| Compound | Space group | System | Theory | Formation energy [eV atom⁻¹] | observed |
|---|---|---|---|---|---|
| Sc6Zr3Ti7N16 | R-3m | no spin | r2SCAN | -2.02 | - |
| K3Li5Bi2 | P-3m1 | - | r²SCAN+rVV10 | -0.45 | - |
| CuZnTi4N3 | P3m1 | - | OFR2 | -1.34 | - |
| Sn3B2S6 | R-3m | - | PBEsol | -0.29 | - |
| MnN | Fm-3m | no spin | r2SCAN | 0.16 | - |
| ZrW2O8 | C2 | - | r²SCAN+rVV10 | -2.63 | - |
| NaGaSi | P4/nmm | - | r2SCAN | -0.07 | - |
| MgBe3Te4 | I-42m | - | r2SCAN | -0.56 | - |
| Ti2GeSi3 | C2221 | - | r2SCAN | -0.47 | - |
| Ca15Eu(O2)16 | C2 | - | r2SCAN | -2.11 | - |
| Cu8Cd7PdAl8S24 | P1 | - | r²SCANh | -0.89 | - |
| LiCaN | Pnma | - | r2SCAN | -0.78 | formation enthalpy = -217 kJ/mol (powder, high-temperature oxide melt drop solution calorimetry) |
| Sn2Ge9Si4 | C2221 | - | r²SCAN+rVV10 | 0.05 | - |
| BeZnP4 | P43 | - | r2SCAN | -0.34 | - |
| Cr2GaN | P63/mmc | - | r2SCAN | -0.46 | - |
| AuReN2 | P42/mmc | - | r2SCAN | 0.36 | - |
| IrPS | P213 | - | HSE06 | -0.95 | - |
| Pd5Au4Sn | Cmmm | - | r2SCAN | -0.25 | - |
| Au4Zn | C2/m | - | r2SCAN | -0.10 | - |
| ZrCu4Zn | F-43m | - | r2SCAN | -0.18 | - |
| BaW24Al4B24As2 | P-42m | - | r2SCAN | -0.38 | - |
| RbNaGe2O5 | P21/c | - | HSE06 | -1.79 | - |
| NaGeB3O7 | Pna21 | - | r2SCAN | -2.35 | - |
| Zr3Co4Si4 | Immm | - | LDA | -0.93 | - |